Computed values

crystal, space group, case, functional, remark, result, experiment
SrY2Te4, Cmcm, -, DFT (r2SCAN), -, cell volume per atom 34.8 Å3/atom, -
Ag9Cu, P4/m, "(101) face, 10.1 Å thick film", BEEF-vdW, -, density of states N(E) averaged over approximately EF ± 0.2 eV 0.291 states/eV per atom, -
InGa2TeSe2, P3m1, "phosphorus-for-tellurium substitution (P_{Te}) (site 2 of 2), sublattice concentration 1/8", DFT (LDA), doubtful, total spin magnetic moment of the cell 0.322 μB; maximum site-projected spin moment 0.069 μB, -
Ba5Sr2, -, "(11-20) film, about 10 Å thick ({110} on the underlying cubic axes)", DFT (PBEsol), -, work function 2.50 eV, -
ordered Cd0.25Zn0.75O, Pmm2, "nickel-for-zinc substitution (Ni_{Zn}) (site 2 of 2), sublattice concentration 1/12", DFT (PBEsol), "doubtful: the moment doesn't fit the electron count, so bands are partly filled on this k-mesh", total spin magnetic moment of the cell 2.319 μB; maximum site-projected spin moment 1.546 μB, -
Co2B, I4/mcm, "Na substituting for Co, 1 in 16", DFT (r2SCAN), -, density of states N(E) averaged over approximately EF ± 0.4 eV 0.677 states/eV per atom; DOS spin polarization near EF -62.04 %; total spin magnetic moment of the cell 19.39 μB; maximum site-projected spin moment 1.531 μB, -
alpha-SnSe, -, "sheet, layer count 3", hybrid DFT (HSE06), -, theoretical minimum direct energy gap 1.648 eV, "bulk SnSe (orthorhombic layered, Pnma): smallest direct gap 1.06 eV (single crystal, 300 K, spectroscopic ellipsometry)"
SrZn2, P6/mmm, "(10-11) surface, 14.2 Å film", hybrid DFT (HSE06), -, theoretical electronic band gap 0.00 eV, -
ScOI, -, "nitrogen-for-oxygen substitution (N_{O}) (site 2 of 2) in a sheet, sublattice concentration 1/8", DFT (PBEsol), -, theoretical widest DOS gap near the Fermi level EF 2.202 eV; theoretical ε(lowest unoccupied) − ε(highest occupied) 0.000 eV, -
Pb4SnS5, I4/m, "(110) face, 6.6 Å thick film", DFT (PBEsol), -, surface energy per unit area 0.35 J/m2, -
Pd2AsSe, P21/c, "(001) face, 14.2 Å thick film", DFT (r2SCAN), -, density of states N(E) averaged over approximately EF ± 0.2 eV 0.472 states/eV per atom, -
MoCo3Si5, P3m1, -, DFT (PBEsol), -, cell volume per atom 13.0 Å3/atom, -
FeSi2, P4/mmm, "Pt substituting for Si, 6.25% Pt", WC, -, density of states N(E) averaged over approximately EF ± 0.4 eV 0.396 states/eV per atom, -
ScPtAgIn, -, "(110) film, about 12 Å thick, with Li for the outermost Ag", DFT (PBEsol), -, work function 3.18 eV, -
ordered Mg0.375Cd0.25Zn0.375Se, Pm, "aluminum-for-zinc substitution (Al_{Zn}) (site 2 of 3), sublattice concentration 1/6", DFT (r2SCAN), doubtful, energy of substitution 1.08 eV, -
Y5Fe2, C2/c, -, DFT (r2SCAN), -, enthalpy of formation 0.21 eV atom⁻¹, -
Ca2AuZn4Si3, P-4m2, "neutral interstitial gold (Au_{i}), pure-element reservoirs, 30-atom supercell", DFT (r2SCAN), -, energy of formation 1.27 eV, -
AuAgF6, P312, "neutral F vacancy, 24-atom cell", r²SCAN+rVV10, -, theoretical widest DOS gap near the Fermi level EF 0.545 eV; theoretical ε(lowest unoccupied) − ε(highest occupied) 0.545 eV, -
Mg4ScZn5, P4/mmm, "(110) face, 9.2 Å thick film", AM05, doubtful: it includes the strain energy of another functional's geometry, surface energy per unit area 1.11 J/m2, -
Sc3GeTe2, Fddd, "(001) face, 12.0 Å thick film", DFT (PBEsol), -, surface energy per unit area 1.43 J/m2, -
Pt3Al, I4/mcm, "tungsten-for-aluminum substitution (W_{Al}), sublattice concentration 1/8", DFT (PBEsol), -, density of states N(E) averaged over approximately EF ± 0.4 eV 0.494 states/eV per atom, -
Sc3AgIn2, P4/mmm, -, r²SCAN+SOC, -, enthalpy of formation -0.47 eV atom⁻¹, -
CaAg2GeF8, Cmmm, "(010) face, 11.4 Å thick film", DFT (PBEsol), -, IP 6.16 eV, -
Ca2NiO4, Fd-3m, -, DFT (PBEsol), -, incompressibility 119 GPa, -